{"formula": "O3-NaScO2", "case": "P = 2 GPa", "xc": "LDA", "volume [Å³ per atom]": 10.9, "measured": "NaScO2 (R-3m) at ambient pressure: volume = 11.77 Å³/atom (diffraction)"}
{"formula": "TiWGe", "sg": "R3m", "xc": "PBEsol", "remark": "without LO-TO splitting", "highest optical phonon frequency at Γ [cm-1]": 283}
{"formula": "In", "sg": "R-3m, No. 166", "xc": "PBEsol", "remark": "without LO-TO splitting", "highest optical phonon frequency at Γ [cm-1]": 184}
{"formula": "YSc2InN4", "sg": "Cmmm", "xc": "PET-OMAD-S+D3(BJ) (machine-learned potential)", "bulk elastic modulus [GPa]": 194}
{"formula": "NaI", "sg": "Fm-3m", "case": "at 1 GPa", "xc": "r²SCAN", "hole effective mass m_h* harmonically averaged over directions [m_e]": 0.783}
{"formula": "defect chalcopyrite HgGa2S4", "xc": "PBEsol", "bulk elastic modulus [GPa]": 41, "measured": "bulk modulus = 48.4 GPa (powder, high-pressure XRD in methanol-ethanol)"}
{"formula": "zinc-blende GaP", "sg": "F-43m, No. 216", "xc": "HSE06@PBE", "theoretical bandgap energy [eV]": 2.22, "measured": "band gap = 2.34 eV (zinc blende, 10 K)"}
{"formula": "TiTaAl2", "sg": "Pmmm, No. 47", "xc": "r²SCAN", "remark": "without LO-TO splitting", "highest optical phonon frequency at Γ [cm-1]": 319}
{"formula": "rock-salt LaS", "sg": "Fm-3m", "case": "-2.4% biaxial strain in the (001) plane", "xc": "PBEsol", "remark": "doubtful", "resistivity ρ at 300 K [uOhm cm]": 12.8, "measured": "unstrained LaS (NaCl type, Fm-3m): resistivity = 30 μΩ cm"}
{"formula": "rock-salt KBr", "sg": "Fm-3m", "xc": "PBEsol", "bulk elastic modulus [GPa]": 16, "measured": "bulk modulus = 15.5 GPa (298 K)"}
{"formula": "MgAl2Se4 spinel", "xc": "PBE", "theoretical bandgap energy [eV]": 1.75}
{"formula": "MgGeN2", "sg": "R3m, No. 160", "xc": "PET-MAD-S 1.6 (machine-learned potential)", "volume [Å³ per atom]": 11.9}
{"formula": "TaWSi4", "sg": "P4/mmm, No. 123", "xc": "PBEsol", "ΔH_f [eV atom⁻¹]": -0.48}
{"formula": "griceite (LiF)", "case": "(111)-plane biaxial strain: +2%, cell clamped out of plane", "xc": "GW (G₀W₀@LDA)", "theoretical bandgap energy [eV]": 13.60, "measured": "unstrained LiF (Fm-3m): band gap = 13.6 eV (direct, at zone centre)"}
{"formula": "WHfSi", "sg": "I4mm, No. 107", "xc": "PBE", "theoretical bandgap energy [eV]": 0.00}
{"formula": "InSe", "sg": "Fm-3m", "case": "on the lattice of InTe", "xc": "PET-OMAD-S (machine-learned potential)", "remark": "without LO-TO splitting", "highest optical phonon frequency at Γ [cm-1]": 26, "measured": "unstrained InSe (γ (3R), R3m): highest zone-centre phonon = 225 cm⁻¹ (single crystal, A1 nonpolar mode, Raman scattering)"}